compound & space group & system & lab value & theory & remark & result \\
\hline
orthorhombic TiIrSi & No. 62 & at 10 GPa & - & DFT-PBEsol & - & power reflection coefficient at 589 nm 51.44 %; n(589 nm) 3.666; k (589 nm) 2.903; n(193 nm) 1.978; k (193 nm) 2.207 \\
L10 TiRh & - & +3% uniaxial strain along [001] & unstrained TiRh (P4/mmm): volume 14.95 Å³/atom (diffraction) & DFT-PBEsol & - & average volume per atom 14.5 A^3/atom \\
orthorhombic CrMnAs$_{2}$ & No. 31 & +0.5% biaxial strain in the (100) plane & - & HSEsol & doubtful: it relaxed to a cell whose proportions differ from the given one's by over 8% & density of electronic states g(E) within roughly 0.2 eV on either side of the Fermi level 0.241 states/eV per atom; spin polarization near the Fermi level 76.98 %; highest spin magnetic moment among all atomic sites 4.091 Bohr magnetons; ΔE vs. the undeformed cell 0.449 meV per atom; avg. in-plane stress (+ = tension) 0.839 GPa \\
SrCuO6I & P-31c & -2% biaxial strain in the (0001) plane & - & DFT-r2SCAN & - & a-axis lattice constant 5.042 Å; lattice constant c 10.96 Å; crystal density 5.152 g/cm3; mean nearest-neighbor separation 1.954 Å; shortest Sr–neighbor distance in the first coordination shell 2.519 Å; longest Sr–X distance (X = first-shell neighbor) 2.519 Å \\
cubic CaVO3 & Pm-3m & - & - & SCAN & doubtful & highest spin magnetic moment among all atomic sites 0.956 Bohr magnetons \\
rhombohedral NiPbH$_{6}$ & No. 166 & - & - & PET-OMat-S (machine-learned potential) & - & average volume per atom 9.4 A^3/atom \\
rhombohedral W$_{4}$Cr$_{9}$ & No. 166 & -2.4% biaxial strain in the (0001) plane & - & DFT-r2SCAN & doubtful & ΔE vs. the undeformed cell 26.28 meV per atom \\
Ni5GeAs & P4/mmm & - & - & DFT (LDA) & - & density of electronic states g(E) within roughly 0.2 eV on either side of the Fermi level 0.613 states/eV per atom \\
orthorhombic MgBe$_{3}$SeTe$_{3}$ & No. 38 & - & - & DFT-HSE06 & - & crystal density 4.489 g/cm3; mean nearest-neighbor separation 2.449 Å; a-axis lattice constant 4.023 Å; b 8.135 Å; lattice constant c 11.60 Å; average Be-site bond length (4 nearest neighbors) 2.448 Å \\
SbSeI & Pnma & +1.5% biaxial strain in the (001) plane & - & PET-MAD-S 1.6+D3(BJ) (machine-learned potential) & - & ΔE vs. the undeformed cell 1.561 meV per atom; avg. in-plane stress (+ = tension) 0.511 GPa \\
Ti3Pt2NiSi3 & Cm & - & - & DFT-HSE06 & - & computed E$_{g}$ 1.44 eV \\
tetragonal ErIrSi$_{3}$ & No. 107 & - & - & DFT-PBEsol & - & average volume per atom 16.7 A^3/atom \\
Pt5PbGe & P4/mmm & - & - & PET-OMAD-S (machine-learned potential) & - & lowest optical phonon frequency at Γ (imaginary shown as negative) 59.25 1/cm \\
triclinic ordered Zn$_{0.2}$Cd$_{0.8}$S$_{0.8}$Se$_{0.2}$ & No. 1 & -1% uniaxial strain along [010] & - & sX-LDA & - & computed lowest direct band-gap energy E$_{dir}$ 1.735 eV \\
BaZnPb2 & I4/mmm & +1% uniaxial strain along [110] & - & MACE-MPA-0 (machine-learned potential) & - & average volume per atom 31.3 A^3/atom \\
Y2Ru2O7 & Fd-3m & -1% biaxial strain in the (001) plane & - & DFT-r2SCAN & - & crystal density 6.297 g/cm3; mean nearest-neighbor separation 2.049 Å; shortest O–neighbor distance in the first coordination shell 1.994 Å; longest O–X distance (X = first-shell neighbor) 2.192 Å; strain along the (001) plane normal 0.874 % \\